Simulation summary

r2SCAN gives La2NiCuC in P4/mmm a volume of 20.6 Å³ per atom.
LDA gives Ti₃NbRu in R3m a density of states within about 0.4 eV of the Fermi level of 1.071 states/eV per atom and an energy of mixing from Ti4Ru and Nb4Ru in the R-3m structure of -6.796 meV/atom.
r2SCAN predicts that Cr₃Bi₂ in R3̄m has a density of 10.31 g/cm³, a mean distance to the nearest neighbour of 2.445 Å, a lattice constant a of 5.846 Å, a lattice constant c of 18.73 Å and a mean distance from the Cr site to its 11 nearest neighbours of 2.783 Å.
PBEsol predicts that monteponite (cadmium oxide) (-1.2% biaxial strain parallel to (001)) has a volume of 12.9 Å³ per atom. Experimentally, unstrained CdO (Fm-3m) has a volume of 12.94 Å³/atom (diffraction).
optB88-vdW gives CaAg₂Ge₂ in Fmmm a density of states within about 0.4 eV of the Fermi level of 0.319 states/eV per atom.
PBEsol predicts that Ga7P6Sb in R3m has a formation energy of -0.33 eV per atom.
r2SCAN predicts that ordered In₀.₂Al₀.₈As₀.₄Sb₀.₆ in Cm has a volume of 27.6 Å³ per atom.
HSE06 predicts that FeB-type HfSi in Pnma (at 7.5 GPa) has a computed band gap of 0.00 eV.